DFT-LDA run on 4H-SZn, under an applied pressure of 7.5 GPa finished: volume per atom = 17.2 A^3/atom [experiment: SZn (4-layer polytype, P63mc) at ambient pressure: volume 19.81 Å³/atom (diffraction)]
DFT (r2SCAN) run on PtPd2 (space group P-3m1), +2% biaxial strain in the (0001) plane finished: perpendicular strain ε⊥ along the (0001) normal = -2.045 %
hybrid DFT (HSE06) run on CoIrMgZr (space group F-43m, No. 216), (110)-plane biaxial strain: +3% (remark: without LO-TO splitting) finished: highest optical phonon frequency at Γ = 318 cm^-1
DFT (PBEsol) run on K7NaSe4 (space group P-43m, No. 215) finished: volumetric mass density = 2.386 g/cm3, mean nearest-neighbour distance = 3.231 Å, length of lattice vector a = 7.526 Å, average distance from Na to its 4 nearest neighbors = 3.174 Å, average distance from K to its 4 nearest neighbors = 3.272 Å
DD-r2SCANH run on BaPbF6 (space group R-3m) finished: calculated minimum direct band gap = 8.141 eV
SevenNet-0 (machine-learned potential) run on InO4Ta (space group F-43m, No. 216) (remark: without LO-TO splitting) finished: highest optical phonon frequency at Γ = 1015 cm^-1 [experiment: InO4Ta (P2/c): highest zone-centre phonon 829 cm⁻¹ (powder, Raman scattering)]
PET-OMAD-S (machine-learned potential) run on La2YSnN (space group P4/mmm) finished: elastic stiffness coefficient c44 = 37.78 GPa, Poisson's ratio (Voigt–Reuss–Hill average) = 0.345, polycrystalline longitudinal elastic wave velocity vl = 3.959 km/s, polycrystalline shear wave velocity = 1.923 km/s, θD^el = 221.5 K
PET-OMAD-S+D3(BJ) (machine-learned potential) run on Cd4SSeTe2 (space group P-42m, No. 111), sheared by +4.5% between the [001] and [100] axes finished: strain energy per atom = 3.333 meV per atom, shear stress τ = 0.812 GPa
DFT (PBEsol) run on AlCsS2 (space group C2/c, No. 15) finished: static relative permittivity = 7.9
HISS run on Cl2K (space group C2/m, No. 12) (remark: without LO-TO splitting) finished: highest optical phonon frequency at Γ = 519 cm^-1
r2SCAN+SOC run on AgNa2RbSSe (space group Imm2, No. 44) finished: formation energy per atom = -0.84 eV atom⁻¹
MACE-MPA-0+D3(BJ) (machine-learned potential) run on InSbSeTe2 (space group C2/m), +2% uniaxial strain along [010] finished: volume per atom = 29.7 A^3/atom